DFT results

PdPt2BiTe (P21/m) by DFT (LDA) (remark: doubtful: the cells may differ in a second way, such as a distortion that only some of them made, so their differences needn't come from the stated change) -> average DOS within approximately ±0.2 eV of the Fermi level 0.534 states/eV per atom
triclinic nitrogen (N) (P-1), +1.5% uniaxial strain along [010] by MACE-MPA-0+D3(BJ) (machine-learned potential) -> V/N 24.3 Å³/atom
tetragonal magnesium acetylide (MgC$_{2}$) (P4$_{2}$/mnm), +1.6% biaxial strain in the (001) plane by DD-RSH-CAM -> strong-absorption onset (α = 10 μm⁻¹) 6.501 eV, 589 nm reflectivity 10.44 %, index of refraction n for 589 nm light 1.955, imaginary part of the refractive index at 589 nm 0.000, index of refraction n for 193 nm light 2.765, imaginary part of the refractive index at 193 nm 0.141
trigonal Ta$_{2}$Pt$_{2}$SSe$_{7}$ (P3m1) by r2SCAN+D3(BJ) -> average DOS within approximately ±0.4 eV of the Fermi level 0.319 states/eV per atom
monoclinic MgBH$_{5}$ (C2/c) by DFT-PBEsol -> V/N 8.4 Å³/atom
TiO (P-62m), +1.5% biaxial strain in the (0001) plane, other dimensions held by PET-OMat-S (machine-learned potential) -> strain energy E$_{s}$ 7.897 meV per atom, mean in-plane stress σ$_{∥}$ (positive = tensile) 7.477 GPa
hexagonal tungsten carbide, -0.75% biaxial strain in the (11-20) plane by DFT-PBEsol -> average DOS within approximately ±0.2 eV of the Fermi level 0.149 states/eV per atom, strain energy E$_{s}$ 3.567 meV per atom, mean in-plane stress σ$_{∥}$ (positive = tensile) -6.747 GPa
monoclinic tantalum diarsenide (TaAs$_{2}$) (C2/m), +2% biaxial strain in the (001) plane, other dimensions held by DFT-PBEsol -> strain energy E$_{s}$ 15.04 meV per atom, mean in-plane stress σ$_{∥}$ (positive = tensile) 6.541 GPa
MnRuPt2Ni2 (P2/m) by DFT-PBEsol -> V/N 12.8 Å³/atom
Zr2IrNiGe4 (Pm), +3% uniaxial strain along [001] by DFT-PBEsol -> average DOS within approximately ±0.2 eV of the Fermi level 0.366 states/eV per atom, strain energy E$_{s}$ 5.456 meV per atom, stress along the uniaxial loading direction (positive for tension) 3.274 GPa
trigonal Mo$_{3}$Ti$_{3}$CN$_{2}$ (P31m) by PET-OMat-S (machine-learned potential) -> V/N 12.4 Å³/atom
Mg2TiVIr2Zn2 (P-4m2) by DFT-PBEsol -> bulk modulus B$_{0}$ 156 GPa
epsilon-indium monoselenide by r2SCAN+D3(BJ) -> V/N 29.6 Å³/atom
tetragonal InCo$_{2}$Nb$_{2}$ (P4/mbm), +3% uniaxial strain along [100], other dimensions held by SevenNet-0 (machine-learned potential) -> strain energy E$_{s}$ 8.496 meV per atom, stress along the uniaxial loading direction (positive for tension) 5.324 GPa
tetragonal Ru$_{4}$MnGe$_{3}$ (I4/mmm) by DFT-r2SCAN -> V/N 13.5 Å³/atom
orthorhombic iron disilicide (FeSi$_{2}$) (Cmce), -3% biaxial strain in the (010) plane by GLLB-SC -> m$_{h}$* (harmonic average over directions) 0.276 m_0 [experiment: unstrained FeSi2 (Cmce): hole mass 0.9 m_e (multi-band fit to Udono's measured conductivity)]
rhombohedral hexalithium uranate (Li$_{6}$UO$_{6}$) (R-3m) by DFT-r2SCAN -> lowest q = 0 optical phonon frequency ν$_{opt}$ (minus sign if imaginary) 46.01 1/cm, orientationally averaged electronic relative permittivity ε$_{r}$,∞ 3.038, long-wavelength refractive index n$_{∞}$ averaged over polarisation directions 1.743, Δn (n$_{e}$ − n$_{o}$) -0.065
rhombohedral Ti$_{5}$CN$_{4}$ (R-3m) by DFT-r2SCAN -> calculated bandgap energy 0.00 eV
monoclinic cesium tetrafluoroantimonate(III) (CsSbF$_{4}$) (C2) by SevenNet-0 (machine-learned potential) -> bulk modulus B$_{0}$ 14 GPa
WCr4 (I4/m) by MACE-MPA-0 (machine-learned potential) -> elastic stiffness constant C$_{44}$ 84.16 GPa, ν$_{VRH}$ 0.319, polycrystalline P-wave velocity 6.285 km s⁻¹, transverse acoustic velocity v$_{T}$ in polycrystalline form 3.241 km s⁻¹, θ$_{D}$ from the mean sound velocity 461.6 K
CuInGaTe4 (P222) by DFT-PBEsol -> average DOS within approximately ±0.2 eV of the Fermi level 0.552 states/eV per atom
trigonal Ga$_{2}$In$_{2}$NAs$_{3}$ (P3m1) by DFT-r2SCAN -> enthalpy of formation -0.08 eV per atom
rhombohedral palladium(II) selenide (PdSe) (R-3m) by vdW-DF3-opt2 -> calculated bandgap energy 0.00 eV [experiment: PdSe (B34, P42/m): band gap 0.2 eV (polycrystal, thermal gap, n-type)]
orthorhombic Sn$_{2}$Cu$_{3}$Ag$_{3}$ (Pmmm) by rev-vdW-DF2 -> average DOS within approximately ±0.2 eV of the Fermi level 0.288 states/eV per atom